crystal; symmetry; case; theory; remark; result; expt.
Zr2Pt6B; Fm-3m; -; r2SCAN+SOC; -; theoretical electronic band gap 0.00 eV; -
orthorhombic In3AlP2Sb2; Amm2, No. 38; -2% uniaxial strain along [100]; r2SCAN meta-GGA; -; "E_strained − E_unstrained 3.070 meV atom⁻¹; axial stress under uniaxial loading (tensile positive) -1.714 GPa"; -
ε-TaN; P-62m, No. 189; -; rev-vdW-DF2; -; cell volume per atom 11.3 A^3/atom; volume 11.34 Å³/atom (diffraction)
C3H7PO2; P-1; at 2 GPa; DFT-LDA; -; hole effective mass (harmonic mean over directions) 1.855 m₀; -
orthorhombic Pb2MgGeS4; Pmm2, No. 25; -; r2SCAN meta-GGA; -; formation energy from the elements -0.73 eV/atom; -
Ru2PtAl4; R-3m; -; MACE-MPA-0 (machine-learned potential); -; cell volume per atom 14.9 A^3/atom; -
tetragonal MgCd2Zn2O5; I-4m2, No. 119; +1.6% biaxial strain in the (001) plane; r2SCAN meta-GGA; -; cell volume per atom 13.6 A^3/atom; -
rhombohedral Mg3Zn4STe6; R3m, No. 160; -; r2SCAN meta-GGA; -; electron effective mass 0.15 m₀; -
monoclinic Ta2IrNi8; C2/m, No. 12; -0.75% biaxial strain in the (001) plane; DFT (PBEsol); -; "density of states within about 0.4 eV of the Fermi energy 1.013 states/eV per atom; E_strained − E_unstrained 1.685 meV atom⁻¹; average in-plane stress (tensile positive) -3.018 GPa"; -
rhombohedral CsCrTe2; R3m, No. 160; -; AK13; -; "highest spin moment of any atom 3.495 Bohr magnetons; MCA energy (positive for easy-axis anisotropy) -0.106 meV atom⁻¹; volumetric magnetocrystalline anisotropy Kmc (positive for easy axis, negative for easy plane) -0.545 MJ/m³; orbital magnetic moment μL of the most magnetic species 0.021 Bohr magnetons"; -
tetragonal Pb3SnS4; P4/mmm, No. 123; Pm-3m order; WC; -; theoretical electronic band gap 0.00 eV; -
tetragonal Al2SSe2; I41md, No. 109; at 4 GPa; M06; -; theoretical direct band gap 3.987 eV; -
tetragonal Ba2HfTaO6; P4/mmm, No. 123; -; MS-PBEl; -; formation energy from the elements -3.06 eV/atom; -
tetragonal Fe2AgGa3; P4/mmm, No. 123; no spin; DFT (PBEsol); -; "density of states within about 0.4 eV of the Fermi energy 0.946 states/eV per atom; energy relative to the ferromagnetically initialized state 8.95 meV per Fe atom"; -
Li6PO5I; F-43m; +1% biaxial strain in the (001) plane; DFT (PBEsol); -; cell volume per atom 11.5 A^3/atom; -
hexagonal PtNi4In; P-6m2, No. 187; -; DFT (PBEsol); -; cell volume per atom 12.8 A^3/atom; -
cubic RhGa2; Fm-3m, No. 225; -; DFT (PBEsol); -; theoretical electronic band gap 0.00 eV; -
Sc5PdIn4; P4/mmm; on the lattice of Sc5PdGe4; r2SCAN meta-GGA; -; density of states within about 0.2 eV of the Fermi energy 0.640 states/eV per atom; -
rhombohedral Ga4N3P; R3m, No. 160; -; MS0; -; "power reflection coefficient at 589 nm 18.67 %; real refractive index (589 nm) 2.521; 589 nm extinction coefficient 0.045; real refractive index (193 nm) 2.706; 193 nm extinction coefficient 2.058"; -
trigonal CsInCdCl6; P312, No. 149; -; DFT-LDA; -; "C11 39.04 GPa; C12 25.90 GPa; C13 23.82 GPa; C33 14.99 GPa; C44 11.08 GPa"; -
orthorhombic PbGe2SSe2; Imm2, No. 44; -; HSE06 hybrid DFT; -; "theoretical direct band gap 0.730 eV; median ħω of optical transitions 3.105 eV"; -
monoclinic In5BAs6; Pm, No. 6; -; DFT (PBEsol); -; "isotropic shear modulus μ (Hill approximation) 16.15 GPa; Hill Young's modulus EH 44.53 GPa; Voigt-Reuss-Hill Poisson ratio ν_VRH 0.379; empirical Vickers hardness estimate 2.438 GPa; polycrystalline longitudinal sound velocity 3.824 km s⁻¹; polycrystalline transverse sound velocity 1.689 km s⁻¹"; -
hexagonal TaNbC2; P-6m2, No. 187; at 10 GPa; WC; -; "density of states within about 0.2 eV of the Fermi energy 0.396 states/eV per atom; mean Fermi velocity ⟨vF⟩ 4.497 10⁵ m/s"; -
tetragonal Ru5Pt4Mn; P4/mmm, No. 123; -; MACE-MPA-0 (machine-learned potential); not the ground state; "isotropic shear modulus μ (Hill approximation) 142.0 GPa; Hill Young's modulus EH 363.8 GPa; C11 461.6 GPa; C12 142.4 GPa; C13 218.1 GPa; C33 413.6 GPa"; -